DFT results

We ran r2SCAN meta-GGA on Ca₂Cd₂Te₅Zn in R3m and found that its formation energy from the elements is -0.94 eV per atom.
We ran DFT-LDA on Mg₅Ni in P4/mmm and found that its mean atomic volume is 18.6 Å^3/atom.
We ran rVV10 on MoS₄Te in P2/m (+2% (100) biaxial strain) (remark: doubtful: it relaxed to a cell whose proportions differ from the given one's by over 8%) and found that its frequency of the lowest Γ-point optical mode (negative values denote imaginary frequencies) is 75.49 cm-1.
We ran PET-MAD-S 1.6+D3(BJ) (machine-learned potential) on aluminum niobate in P2/c (+1% (100) biaxial strain) and found that its mean atomic volume is 10.1 Å^3/atom.
We ran r2SCAN meta-GGA on La₃LuO₆ in P3m1 (+3.6% [0001] uniaxial strain, lateral dimensions fixed) and found that its strain energy is 8.727 meV atom⁻¹ and its applied uniaxial stress (σ > 0 for tension) is 4.894 GPa.
When AlMo in Fd-3m is calculated with HSE12, the frequency of the lowest Γ-point optical mode (negative values denote imaginary frequencies) is 183.7 cm-1.
When α-magnesium chloride in R-3m is calculated with PBEsol+D3, the theoretical smallest direct gap is 5.444 eV. As measured, it has a band gap of 7.5 eV (estimated from Cl K X-ray emission and absorption spectra).
We ran TASK on InGaBi2 in P-4m2 and found that its theoretical energy gap is 0.00 eV.
We ran GFN1-xTB (tight binding) on SSe₅Zr₃ in P3m1 (external pressure of 1 GPa) (remark: doubtful: it relaxed to a cell whose proportions differ from the given one's by over 8%) and found that its mean atomic volume is 23.4 Å^3/atom.
We ran HSE06 hybrid DFT on RbScTe₂ in R-3m (ε_[1-100] = -0.5%, uniaxial) and found that its theoretical energy gap is 1.61 eV.
We ran r2SCAN meta-GGA on CaCoH₆Li in F-43m (+1% (110) biaxial strain) and found that its strain energy is 0.496 meV atom⁻¹ and its mean in-plane stress σ_∥ (positive = tensile) is 0.906 GPa.
When Ca₃Pd₂ in Immm (using the Ca₃Ag₂ cell parameters) is calculated with DFT (PBEsol), the ⟨d_NN⟩ is 2.985 Å and the mean distance between the palladium site and the 9 closest atoms is 3.162 Å.
We ran HSE12 on AlGaS₂Se in Cm (biaxially strained by +1% in the (100) plane, cell otherwise fixed) and found that its theoretical energy gap is 3.28 eV.
We ran r2SCAN meta-GGA on PtRh₂Ru in I-4m2 (ε_[001] = +1%, uniaxial) and found that its length of lattice vector a is 3.804 Å, its lattice parameter c is 7.780 Å, its calculated density is 14.81 g/cm^3, its ⟨d_NN⟩ is 2.690 Å, its d_min(Rh–first shell) is 2.690 Å and its first-shell Rh bond distance (max.) is 2.720 Å.
When osmium tetroxide in I-42m is calculated with r²SCAN+rVV10+SOC, the mean atomic volume is 15.0 Å^3/atom. Measurements on OsO4 (C2) find a volume of 16.43 Å³/atom (diffraction).
We ran PET-MAD-S 1.6 (machine-learned potential) on CVW in P-3m1 (remark: without LO-TO splitting) and found that its highest Γ-point phonon frequency is 671 cm-1.
We ran DFT (PBEsol) on Cs2AgAuTe2 in P-6m2 (+0.5% uniaxial strain along [0001]) and found that its frequency of the lowest Γ-point optical mode (negative values denote imaginary frequencies) is 30.63 cm-1.
When AlAs₄In₃ in R3m (ε_[11-20] = +2.4%, uniaxial) is calculated with SOGGA, the mean atomic volume is 26.8 Å^3/atom.
When InMgPdTi in P4mm is calculated with DFT (PBEsol), the frequency of the lowest Γ-point optical mode (negative values denote imaginary frequencies) is 88.16 cm-1.
We ran DFT (PBEsol) on LaLuO₆Y₂ in P3m1 (-1% (0001) biaxial strain) and found that its frequency of the lowest Γ-point optical mode (negative values denote imaginary frequencies) is 67.21 cm-1, its average high-frequency dielectric constant is 4.661, its direction-averaged n(0) is 2.159 and its optical birefringence (extraordinary minus ordinary) is -0.041.
When Ag₂Ga₂SSeTe₂ in P1 is calculated with HSE06 hybrid DFT, the mean atomic volume is 26.9 Å^3/atom.
When CsLiHgF6 in P3m1 is calculated with HSE06 hybrid DFT, the theoretical energy gap is 0.00 eV.
When Si2CN4 in Aea2 (+2.25% shear strain between [001] and [100]) is calculated with r²SCAN+D3(BJ)-ATM, the frequency of the lowest Γ-point optical mode (negative values denote imaginary frequencies) is 96.14 cm-1, the average high-frequency dielectric constant is 3.349 and the direction-averaged n(0) is 1.830.
When WRuCoNi in Pmmm (+2% biaxial strain in the (001) plane) is calculated with r2SCAN meta-GGA, the length of lattice vector a is 3.709 Å, the unit-cell parameter b is 3.755 Å, the lattice parameter c is 3.659 Å, the calculated density is 13.12 g/cm^3, the ⟨d_NN⟩ is 2.605 Å and the d_min(Ni–first shell) is 2.605 Å.
We ran r2SCAN meta-GGA on CGeV₂ in R3m and found that its resistivity–mean free path product in the basal plane is 11.52 10⁻¹⁶ Ω m² and its ρλ figure of merit for c-axis transport is 15.96 10⁻¹⁶ Ω m².
When CdHgS₂ in P3m1 (-1.2% (0001) biaxial strain) is calculated with PET-OMat-S (machine-learned potential), the mean atomic volume is 26.2 Å^3/atom.
We ran rMS-RPBEl on AgAlTaTi in Pmmm and found that its density of states N(E) averaged over approximately E_F ± 0.2 eV is 0.827 states/eV per atom and its ⟨v_F⟩ is 3.715 10⁵ m/s.
We ran HSE06 hybrid DFT on Se₄W in P4/mcc and found that its formation energy from the elements is -0.13 eV per atom.
We ran r²SCAN+D3(BJ) on Ag₂MgS₄Ti in I-42m and found that its mean atomic volume is 22.3 Å^3/atom.
We ran TPSS on GeMg₄Se₅ in I4/m (+1.5% (001) biaxial strain) and found that its theoretical smallest direct gap is 1.547 eV.
When GePbTe₄ in I422 is calculated with DFT (PBEsol) (remark: doubtful: the cell and its end members may not have kept one structure), the enthalpy of mixing ΔH_mix from the I4/mcm end members PbTe₂ and GeTe₂ is 33.96 meV atom⁻¹.
We ran PBE0-1/3 on Ca2MgSe3 in P-3m1 (on the lattice of Ca2MgS3) and found that its theoretical smallest direct gap is 5.185 eV.